Simulation summary

We ran DFT-r2SCAN on tetragonal calcium niobium oxynitride (space group I4cm) and found that its net magnetization is 0.00 μB/atom.

We ran DFT-HSE06 on monoclinic BiCdO2Cl (space group P21/m) and found that its computed lowest direct bandgap is 4.27 eV.

When tetragonal BaOsN2 (space group P4/mmm) is calculated with DFT-r2SCAN, the computed VBM–CBM gap is 0.00 eV.

When hexagonal Na3PtAu2In3 (space group P-62m) is calculated with DFT-PBE, the volume is 22.9 Å^3/atom.

In experiments on Nb4N5 (I4/m), the volume is 11.28 Å³/atom (diffraction). We ran DFT-r2SCAN on Nb4N5 (space group I4/m) and found that its volume is 11.2 Å^3/atom.

We ran DFT-r2SCAN on tetragonal MgNi2P2 (space group I4/mmm) and found that its volume is 13.1 Å^3/atom.

When LaRuH5 (space group Immm) is calculated with DFT-r2SCAN, the volume is 9.7 Å^3/atom.

We ran r2SCAN+rVV10 on tetragonal Cs2AuCl (space group P4/mmm) and found that its volume is 35.5 Å^3/atom.